zinc indium selenide (space group P-42m) | HSE06 | calculated largest gap near EF: 1.815 eV | calculated energy separation between the highest filled and lowest empty states: 1.815 eV; vs experimental value: ZnIn2Se4 (I-4): band gap 1.82 eV
AgCd2GaS4 (space group Pmn21) | GW (G0W0 from r2SCAN) | calculated largest gap near EF: 2.007 eV | calculated energy separation between the highest filled and lowest empty states: 2.007 eV; vs experimental value: band gap 2.28 eV (single crystal, 297 K, optical absorption edge)
Zn3Sr4SF13 (space group P-62m), middle pair | HSE06 | calculated largest gap near EF: 3.239 eV | calculated energy separation between the highest filled and lowest empty states: 1.606 eV | total spin moment ms of the cell: 2 μB | maximum local spin moment: 0.616 μB
silver tetracyanoborate (space group P-43m), Al at the B position, 1 in 4 | r2SCAN | calculated largest gap near EF: 4.308 eV | calculated energy separation between the highest filled and lowest empty states: 4.308 eV
TiBaAs2O8 (space group P-3), neutral Ti self-interstitial, 36-atom cell | AM05 | calculated largest gap near EF: 1.888 eV | calculated energy separation between the highest filled and lowest empty states: 1.888 eV
CsHSe (space group R3m), Sb substituting for Se, 1 in 16 | HSE06 | calculated largest gap near EF: 1.460 eV | calculated energy separation between the highest filled and lowest empty states: 1.089 eV | total spin moment ms of the cell: 1 μB
zinc sulfide (space group Cm), Co at the Zn position (site 2 of 5), 1 in 15 | PBEsol | calculated largest gap near EF: 0.854 eV | calculated energy separation between the highest filled and lowest empty states: 0.854 eV; vs experimental value: undoped ZnS (phase not stated): band gap 3.6 eV (bulk)
beta-indium monoselenide (space group P63/mmc) | CAM-B3LYP | calculated largest gap near EF: 3.416 eV | calculated energy separation between the highest filled and lowest empty states: 3.416 eV; vs experimental value: band gap 1.27 eV (300 K, optical absorption)
Ba2Se3 (barium selenide) (space group I41md), Cl at the Se position (5-fold site), 1 in 18 | HSE06 | calculated largest gap near EF: 1.655 eV | calculated energy separation between the highest filled and lowest empty states: 0.000 eV
cubic La2O3 (space group Ia-3), K substituting for La (site 1 of 2), 1 in 16 | HSE06 | calculated largest gap near EF: 4.439 eV | calculated energy separation between the highest filled and lowest empty states: 0.000 eV | total spin moment ms of the cell: 2 μB | maximum local spin moment: 0.196 μB; vs experimental value: La2O3 (C-form, Ia-3): optical gap 5.6 eV (film, onset of strong absorption, UV absorption edge)
NaLi2LaBi2 (space group C2/m), neutral Bi vacancy, 24-atom cell | HSE06 | calculated largest gap near EF: 0.536 eV | calculated energy separation between the highest filled and lowest empty states: 0.000 eV
ordered TiPtGe0.25Si0.75 (space group R3m), neutral vacant Si site (site 1 of 3), 36-atom cell | HSE06 | calculated largest gap near EF: 0.291 eV | calculated energy separation between the highest filled and lowest empty states: 0.000 eV | total spin moment ms of the cell: 2 μB | maximum local spin moment: 0.260 μB
ordered In0.375Ga0.125Al0.5P (space group P3m1) | r2SCAN+D3(BJ) | calculated largest gap near EF: 1.258 eV | calculated energy separation between the highest filled and lowest empty states: 1.258 eV
ordered In0.75Al0.25As (space group I-42m) | HSE06 | calculated largest gap near EF: 0.961 eV | calculated energy separation between the highest filled and lowest empty states: 0.961 eV
Sr2SnO4 (space group Cmce), Pb substituting for Sn, 1 in 4 | mBJ (remark: doubtful: the cells may differ in a second way, such as a distortion that only some of them made, so their differences needn't come from the stated change) | calculated largest gap near EF: 3.600 eV | calculated energy separation between the highest filled and lowest empty states: 3.600 eV; vs experimental value: undoped Sr2SnO4 (Cmce): optical gap 4.6 eV (roughly, at an unstated temperature, by optical absorption)
Al3BP2As2 (space group Pmm2), Cd at the Al position (next to 4 As), 1 in 12 | HSE06 | calculated largest gap near EF: 1.132 eV | calculated energy separation between the highest filled and lowest empty states: 0.000 eV
Na2SiTeO6 (space group R3), vanadium at the Te position, 1 in 4 | r2SCAN | calculated largest gap near EF: 2.343 eV | calculated energy separation between the highest filled and lowest empty states: 0.415 eV
α-cristobalite beryllium fluoride (space group P41212), Cl at the F position, 1 in 16 | GW (G0W0 from r2SCAN) | calculated largest gap near EF: 10.86 eV | calculated energy separation between the highest filled and lowest empty states: 10.86 eV
SbAsTe3 (space group Pnma), Si at the As position, 1 in 8 | EV93 | calculated largest gap near EF: 0.220 eV | calculated energy separation between the highest filled and lowest empty states: 0.000 eV
magnesium metasilicate post-perovskite (space group Cmcm) | sX-LDA | calculated largest gap near EF: 6.824 eV | calculated energy separation between the highest filled and lowest empty states: 6.824 eV; vs experimental value: MgSiO3 (enstatite, Pbca): band gap 8.8 eV (300 K, normal-incidence specular reflectance)
Be2CdZn2Se5 (space group R3m), neutral Be interstitial, 40-atom cell | HSE06 | calculated largest gap near EF: 1.022 eV | calculated energy separation between the highest filled and lowest empty states: 1.016 eV
CdAl2SnO6 (space group P-3m1), neutral O vacancy (next to 1 Al), 30-atom cell | rev-vdW-DF2 | calculated largest gap near EF: 0.707 eV | calculated energy separation between the highest filled and lowest empty states: 0.707 eV
ordered Sn0.0625Si0.9375 (space group Pmm2), Ge at the Si position (site 2 of 11), 1 in 30 | HSE06 | calculated largest gap near EF: 0.849 eV | calculated energy separation between the highest filled and lowest empty states: 0.849 eV
KNaTiF6 (space group P312) | GW (G0W0 from r2SCAN) | calculated largest gap near EF: 9.907 eV | calculated energy separation between the highest filled and lowest empty states: 9.907 eV
ordered Mg0.75Hg0.25S (space group Cmmm), neutral Hg antisite on the S site (next to 2 Hg and 4 Mg), 32-atom cell | HSE06 | calculated largest gap near EF: 1.107 eV | calculated energy separation between the highest filled and lowest empty states: 0.185 eV
zinc telluride, Hf at the Zn position, 12.5% Hf | DD-r2SCANH (remark: doubtful: the moment doesn't fit the electron count, so bands are partly filled on this k-mesh) | calculated largest gap near EF: 1.282 eV | calculated energy separation between the highest filled and lowest empty states: 0.000 eV | total spin moment ms of the cell: 1.5 μB | maximum local spin moment: 0.858 μB; vs experimental value: undoped ZnTe (F-43m): band gap 2.39 eV (2 K)
ZnAg2SiS4 (space group Pc), Pb at the Ag position (site 1 of 2), 1 in 8 | HSE06 | calculated largest gap near EF: 2.679 eV | calculated energy separation between the highest filled and lowest empty states: 0.000 eV; vs experimental value: undoped ZnAg2SiS4 (Pc): optical gap 3.28 eV
CdIn2Se4 (space group Fmm2), Sn substituting for In (site 2 of 2), 1 in 8 | HSE06 | calculated largest gap near EF: 1.215 eV | calculated energy separation between the highest filled and lowest empty states: 0.000 eV; vs experimental value: undoped CdIn2Se4 (α, P-42m): band gap 1.55 eV (indirect, photoconductivity)
gallium(II) sulfide (space group R-3m) | LDA | calculated largest gap near EF: 1.454 eV | calculated energy separation between the highest filled and lowest empty states: 1.454 eV; vs experimental value: GaS (3-layer polytype, R-3m): band gap 2.55 eV (film, room-temperature photoluminescence)
Pb3Ti2SnO9 (space group Pmm2), S substituting for O (site 6 of 6), 1 in 18 | r2SCAN | calculated largest gap near EF: 1.787 eV | calculated energy separation between the highest filled and lowest empty states: 1.787 eV
zinc-blende MgSe (space group F-43m) | r2SCAN | calculated largest gap near EF: 3.341 eV | calculated energy separation between the highest filled and lowest empty states: 3.341 eV; vs experimental value: band gap 4.0 eV (zincblende)
KYIn2Br6 (space group R3) | PBEsol | calculated largest gap near EF: 2.973 eV | calculated energy separation between the highest filled and lowest empty states: 2.973 eV